Calculated properties

Measurements on unstrained AgAlS2 (chalcopyrite, I-42d) find a density of 3.94 g/cm³. Measurements on unstrained AgAlS2 (P3m1) find a = 3.5, c = 6.84 Å (diffraction). We ran HSE06 hybrid DFT on trigonal AgAlS2 (silver aluminum sulfide) (#156) (-1.6% equibiaxial strain in (11-20)) and found that its lattice constant a is 3.487 Å, its lattice constant c is 6.744 Å, its density is 4.587 g/cm³, its mean distance to the nearest neighbour is 2.378 Å, its shortest distance from Al to its first shell of neighbours is 2.349 Å and its longest distance from Al to its first shell of neighbours is 2.472 Å.
When rhombohedral LiLuC2O6 (#148) (uniaxial [0001] strain of +1.6%) is calculated with r2SCAN meta-GGA, the lattice constant a is 4.787 Å, the lattice constant c is 15.87 Å, the density is 4.778 g/cm³, the mean distance to the nearest neighbour is 1.470 Å, the shortest distance from Li to its first shell of neighbours is 2.188 Å and the longest distance from Li to its first shell of neighbours is 2.188 Å.
We ran r2SCAN meta-GGA on orthorhombic ordered GaP0.75As0.25 (#38) and found that its lattice constant a is 3.894 Å, its lattice constant b is 7.785 Å, its lattice constant c is 11.00 Å, its density is 4.448 g/cm³ and its mean distance to the nearest neighbour is 2.370 Å.
We ran r2SCAN meta-GGA on tetragonal Au-In compound Au5In (#123) and found that its lattice constant a is 3.595 Å, its lattice constant c is 8.558 Å, its density is 16.51 g/cm³ and its mean distance to the nearest neighbour is 2.840 Å.